Computed values

trigonal NbW$_{4}$CN$_{4}$ (P3m1, trigonal), point defect $\mathrm{As_{N}}$ (site 2 of 4), substituted fraction x = 1/16
functional: r2SCAN
cell parameter a: 2.921 Å
length of lattice vector c: 14.60 Å
mean dopant–neighbour distance over the 6 closest atoms: 2.428 Å
change in cell volume per atom: 3.901 %

tetragonal CsNaSb (I4/mmm, tetragonal)
functional: r2SCAN
cell parameter a: 5.526 Å
length of lattice vector c: 16.58 Å
density: 3.643 g/cc
average nearest-neighbor distance ⟨d$_{NN}$⟩: 3.312 Å
shortest nearest-neighbor distance: 3.037 Å

Hf5Si3 (P63/mcm), In substituting for Hf (15-fold site), 1 in 20
functional: r2SCAN
cell parameter a: 7.855 Å
length of lattice vector c: 5.508 Å
mean dopant–neighbour distance over the 15 closest atoms: 3.226 Å
change in cell volume per atom: 0.242 %

monoclinic Cs$_{2}$Tl$_{3}$Br$_{5}$ (C2/m, monoclinic), point defect $\mathrm{Pb_{Tl}}$ (6-fold site), substituted fraction x = 1/9
functional: r2SCAN
cell parameter a: 17.57 Å
unit-cell parameter b: 4.595 Å
length of lattice vector c: 12.81 Å
mean dopant–neighbour distance over the 6 closest atoms: 3.082 Å
change in cell volume per atom: -2.365 %

tetragonal Ta$_{2}$MoGa (P4/mmm, tetragonal)
functional: r2SCAN
cell parameter a: 3.341 Å
length of lattice vector c: 5.923 Å

cubic RuFeAl$_{2}$ (Fm$\bar{3}$m, cubic), point defect $\mathrm{Ge_{Al}}$, substituted fraction x = 1/16
functional: r2SCAN
remark: doubtful: the cells may differ in a second way, such as a distortion that only some of them made, so their differences needn't come from the stated change
cell parameter a: 5.893 Å
mean dopant–neighbour distance over the 8 closest atoms: 2.494 Å
change in cell volume per atom: 1.140 %

trigonal zinc oxide (ZnO) (P3m1, trigonal), point defect $\mathrm{Cd_{Zn}}$ (site 6 of 6), substituted fraction x = 1/18
functional: r2SCAN
cell parameter a: 3.248 Å
length of lattice vector c: 15.78 Å
mean dopant–neighbour distance over the 4 closest atoms: 2.165 Å
change in cell volume per atom: 1.819 %

CuAl2-type Ta$_{2}$Ni, point defect $\mathrm{Pd_{Ni}}$, substituted fraction x = 1/8
functional: r2SCAN
cell parameter a: 6.218 Å
length of lattice vector c: 4.869 Å
mean dopant–neighbour distance over the 10 closest atoms: 2.650 Å
change in cell volume per atom: 1.483 %

tetragonal Sr$_{2}$Pd$_{4}$In$_{3}$Ga (P$\bar{4}$m2, tetragonal), point defect $\mathrm{Ca_{Sr}}$, substituted fraction x = 1/8
functional: r2SCAN
cell parameter a: 4.732 Å
length of lattice vector c: 10.09 Å
mean dopant–neighbour distance over the 18 closest atoms: 3.537 Å
change in cell volume per atom: -0.539 %

monoclinic Ca$_{2}$Al$_{3}$Si$_{4}$ (P2$_{1}$, monoclinic), point defect $\mathrm{Mg_{Ca}}$ (site 1 of 2), substituted fraction x = 1/8
functional: PBEsol
cell parameter a: 5.615 Å
unit-cell parameter b: 7.909 Å
length of lattice vector c: 7.883 Å
mean dopant–neighbour distance over the 18 closest atoms: 3.269 Å
change in cell volume per atom: -0.493 %

rhombohedral AgSn$_{2}$Sb (R$\bar{3}$m, rhombohedral), point defect $\mathrm{Bi_{Sn}}$, substituted fraction x = 1/14
functional: r2SCAN
cell parameter a: 4.237 Å
length of lattice vector c: 20.33 Å
mean dopant–neighbour distance over the 6 closest atoms: 3.055 Å
change in cell volume per atom: 0.644 %

monoclinic Ag$_{2}$HgGeS$_{3}$Se (Cm, monoclinic), point defect $\mathrm{In_{Hg}}$, substituted fraction x = 1/4
functional: r2SCAN
cell parameter a: 8.221 Å
unit-cell parameter b: 8.006 Å
length of lattice vector c: 7.118 Å
mean dopant–neighbour distance over the 4 closest atoms: 2.590 Å
change in cell volume per atom: 0.846 %

monoclinic TiHf$_{2}$TaSe$_{8}$ (C2/m, monoclinic)
functional: r2SCAN+D3(BJ)
cell parameter a: 13.89 Å
unit-cell parameter b: 3.626 Å
length of lattice vector c: 12.60 Å

NaZnSO4F (C2/c), P substituting for O (site 2 of 2), 1 in 16
functional: HSE06
cell parameter a: 7.506 Å
unit-cell parameter b: 8.783 Å
length of lattice vector c: 7.054 Å
average nearest-neighbor distance at the doped site: 2.098 Å
change in cell volume per atom: 12.80 %

trigonal SrSnTeO$_{6}$ (P312, trigonal)
functional: r2SCAN
cell parameter a: 5.319 Å
length of lattice vector c: 5.366 Å

monoclinic RaMn$_{2}$O$_{3}$ (C2/m, monoclinic), point defect $\mathrm{Cr_{Mn}}$, substituted fraction x = 1/12
functional: r2SCAN
cell parameter a: 5.674 Å
unit-cell parameter b: 10.88 Å
length of lattice vector c: 3.692 Å
mean dopant–neighbour distance over the 5 closest atoms: 2.100 Å
change in cell volume per atom: -0.259 %

rock-salt tin monoselenide, point defect $\mathrm{Co_{Sn}}$, 6.25% Co substitution
functional: PBEsol
cell parameter a: 5.903 Å
mean dopant–neighbour distance over the 6 closest atoms: 2.698 Å
change in cell volume per atom: -2.138 %

monoclinic strontium pyrophosphate (Sr$_{2}$P$_{2}$O$_{7}$) (C2/m, monoclinic)
functional: r2SCAN
cell parameter a: 7.167 Å
unit-cell parameter b: 9.622 Å
length of lattice vector c: 4.771 Å
lattice parameter β (conventional cell): 99.67 deg

tetragonal iron indium sulfide (FeIn$_{2}$S$_{4}$) (I$\bar{4}$2m, tetragonal)
functional: r2SCAN
cell parameter a: 5.597 Å
length of lattice vector c: 11.03 Å

La8SiSb5 (I-4)
functional: r2SCAN
cell parameter a: 9.637 Å
length of lattice vector c: 9.714 Å

Ta$_{2}$Mo$_{3}$S$_{10}$, isolated sheet
functional: r2SCAN
cell parameter a: 3.264 Å
unit-cell parameter b: 28.25 Å
height difference Δz between the highest and lowest atoms: 3.103 Å

tetragonal RuPt$_{6}$Pd (P4/mmm, tetragonal)
functional: r2SCAN
cell parameter a: 3.913 Å
length of lattice vector c: 7.834 Å

Cu2CdGeS2Te2 (C2), I substituting for Te, 1 in 8
functional: r2SCAN
cell parameter a: 12.59 Å
unit-cell parameter b: 5.856 Å
length of lattice vector c: 5.849 Å
mean dopant–neighbour distance over the 4 closest atoms: 2.856 Å
change in cell volume per atom: 1.471 %

PtNi4Cu4 (I4/mmm)
functional: PBEsol
cell parameter a: 7.582 Å
length of lattice vector c: 3.539 Å
density: 11.17 g/cc
average nearest-neighbor distance ⟨d$_{NN}$⟩: 2.484 Å
shortest nearest-neighbor distance: 2.462 Å

W3Mo3RhPt (P-4m2)
functional: r2SCAN
cell parameter a: 3.947 Å
length of lattice vector c: 7.919 Å

Cu2HgSnTe4 (I-42m), Ga substituting for Cu, 1 in 10
functional: r2SCAN
cell parameter a: 6.276 Å
length of lattice vector c: 12.55 Å
mean dopant–neighbour distance over the 4 closest atoms: 2.677 Å
change in cell volume per atom: 2.064 %

Hf4ZrSe6Te4 (P3m1)
functional: r2SCAN+D3(BJ)
cell parameter a: 3.841 Å
length of lattice vector c: 32.29 Å

hexagonal Sr$_{2}$NiZn$_{2}$P$_{3}$ (P6$_{3}$/mmc, hexagonal), point defect $\mathrm{Ba_{Sr}}$, substituted fraction x = 1/12
functional: r2SCAN
cell parameter a: 4.018 Å
length of lattice vector c: 23.28 Å
mean dopant–neighbour distance over the 12 closest atoms: 3.302 Å
change in cell volume per atom: 0.818 %

monoclinic RhAgTe$_{4}$ (P2/m, monoclinic)
functional: r2SCAN
cell parameter a: 5.298 Å
unit-cell parameter b: 4.086 Å
length of lattice vector c: 7.514 Å
density: 7.362 g/cc
average nearest-neighbor distance ⟨d$_{NN}$⟩: 2.680 Å
lattice parameter β (conventional cell): 91.00 deg

monoclinic gadolinium tantalate (GdTaO$_{4}$) (P2/c, monoclinic)
functional: PBEsol
cell parameter a: 5.155 Å
unit-cell parameter b: 5.476 Å
length of lattice vector c: 5.336 Å
measured: a = 5.17 Å (on the paper's own axes)

MgVO3 (Cmcm), Pd substituting for Mg, 1 in 6
functional: r2SCAN
cell parameter a: 5.304 Å
unit-cell parameter b: 10.29 Å
length of lattice vector c: 5.172 Å
mean dopant–neighbour distance over the 5 closest atoms: 2.344 Å
change in cell volume per atom: 1.777 %

hexagonal Na$_{3}$Ca$_{3}$AlAs$_{4}$ (P6$_{3}$mc, hexagonal), point defect $\mathrm{Se_{As}}$ (4-fold site), substituted fraction x = 1/16
functional: r2SCAN
cell parameter a: 9.417 Å
length of lattice vector c: 7.157 Å
average nearest-neighbor distance at the doped site: 2.649 Å
change in cell volume per atom: 0.025 %